Simulation summary

Compound, Space group, Case, Theory, Remark, Result, measured
rhombohedral ordered Zr0.5Ti0.5N, R-3m, -, DFT-PBE, -, energy of formation -1.7 eV per atom, -
monoclinic HfTiVN3, C2/c, -, DFT-PBE, doubtful, net moment 0.1 μB per atom, -
rhombohedral ordered InP0.5As0.5, R3m, "+3% uniaxial strain along [11-20], other dimensions held", MACE-MPA-0 (machine-learned potential), -, "energy relative to the unstrained cell 7.461 meV/atom; uniaxial stress, positive in tension 2.759 GPa", -
La2TiGaO6, R-3, -, DFT-PBE, -, largest spin moment on one atom 0.901 μB, -
monoclinic ScGaAl2N4, Pm, -, revPBE, doubtful: it includes the strain energy of another functional's geometry, energy of formation -1.0 eV per atom, -
Cu2InAlO4, P2/m, -, DFT-PBEsol, -, mean electron mass 0.57 electron masses, -
rhombohedral CuInO2 (copper indium oxide), R3m, -, SevenNet-l3i5 (machine-learned potential), -, energy of formation -0.9 eV per atom, -
bcc indium metal, -, -, DFT-r2SCAN, -, density of states within about 0.2 eV of the Fermi level 0.454 states/eV per atom; mean Fermi velocity 15.56 10⁵ m/s; elastic constant C11 36.33 GPa; elastic constant C12 41.93 GPa; elastic constant C44 6.56 GPa, -
monoclinic Mg2Sb2O7, C2/m, -, LAK, -, volume 14 Å³ per atom, -
cubic BaCuAlH6, F-43m, -, PET-OMat-S (machine-learned potential), without LO-TO splitting, top optical phonon 1269 cm⁻¹, -
triclinic WMoTeSe3, P1, -1% uniaxial strain along [001], rVV10, doubtful: it relaxed to a cell whose proportions differ from the given one's by over 8%, volume 23 Å³ per atom, -
tetragonal PbCaHf2O6, I-42m, -, WC, -, hole mass (harmonic mean over directions) 1.335 m_e, -
tetragonal Hf5Co4Ni, P4/mmm, +1% biaxial strain in the (001) plane, DFT-PBE, -, density of states within about 0.2 eV of the Fermi level 0.769 states/eV per atom; spin polarisation near the Fermi level -0.22 %; largest spin moment on one atom 1.044 μB, -
rock-salt stannous telluride, -, at 0.5 GPa, DFT-r2SCAN, -, volume 32 Å³ per atom, SnTe (Fm-3m) at ambient pressure: volume = 31.55 Å³/atom (diffraction)
rutile vanadium(IV) oxide, -, -0.8% biaxial strain in the (100) plane, DFT-r2SCAN, -, net moment 0.3 μB per atom, -
rock-salt aluminium arsenide, -, -, PBE+D3(BJ), -, volume 18 Å³ per atom, AlAs (F-43m): volume = 22.67 Å³/atom (diffraction)
tetragonal MnPtSb, P42/mmc, -, SCAN, -, net moment 1.5 μB per atom, "MnPtSb (C1b, F-43m): saturation moment per atom = 1.38 μB (0 K, slowly cooled from 850 C, ordered)"
tetragonal BaCaV2O6, P4/mmm, on the lattice of SrCaV2O6, DFT-PBEsol, -, calculated band gap 0.0 eV, -
Ta2TiC2Si, I4mm, -, DFT-PBEsol, -, calculated band gap 0.0 eV, -
Ni2PCl, P3m1, -, PET-OMat-S (machine-learned potential), -, lowest optical phonon at the zone centre (negative if imaginary) 67.98 cm⁻¹, -
trigonal ordered Mg0.5Zn0.5O, P3m1, -, DFT-PBEsol, -, static permittivity 8, -
orthorhombic In2AlN3, Cmc21, -0.8% biaxial strain in the (100) plane, PW91, -, calculated smallest direct gap 0.936 eV, -
cubic WO3 (tungstia), Pm-3m, +2% biaxial strain in the (110) plane, CHGNet 0.3.0 (machine-learned potential), -, "energy relative to the unstrained cell 13.07 meV/atom; mean in-plane stress, positive in tension 7.369 GPa", -
rhombohedral Bi, R-3m, "+3% uniaxial strain along [1-100], other dimensions held", PW91, -, calculated band gap 0.0 eV, "unstrained Bi (R-3m): smallest direct gap = 0.01 eV (semimetal, gap at L point, approximate)"
trigonal LaGe2 (lanthanum digermanide), P-3m1, -, PET-OMat-S (machine-learned potential), -, volume 24 Å³ per atom, -
rhombohedral LaSbRu2O6, R3, -, DFT-PBE, -, density of states within about 0.2 eV of the Fermi level 0.686 states/eV per atom, -
rhombohedral MgCdSn2O6, R3, -, PBEsol+D3, -, calculated band gap 1.6 eV, -
monoclinic InGaAl4N6, Cm, -1.5% uniaxial strain along [010], DFT-PBEsol, -, lattice constant a 11.73 Å; lattice constant b 3.138 Å; lattice constant c 7.614 Å; density 4.615 g/cm³; mean distance to the nearest neighbour 1.910 Å; shortest distance from N to its first shell of neighbours 1.863 Å, -
rhombohedral ordered Si0.75Ge0.25O2, R-3, -, DFT-r2SCAN, -, hole mass (harmonic mean over directions) 1.579 m_e, -
orthorhombic HfW, Cmmm, -, DFT-r2SCAN, -, lowest optical phonon at the zone centre (negative if imaginary) 89.12 cm⁻¹, -
α-gallium mononitride, -, +1.2% biaxial strain in the (11-20) plane, DFT-PBEsol, -, volume 12 Å³ per atom, unstrained GaN (P63mc): volume = 11.52 Å³/atom (diffraction)
hexagonal WReTe4, P-6m2, at 3 GPa, DFT-r2SCAN, -, density of states within about 0.2 eV of the Fermi level 0.584 states/eV per atom, -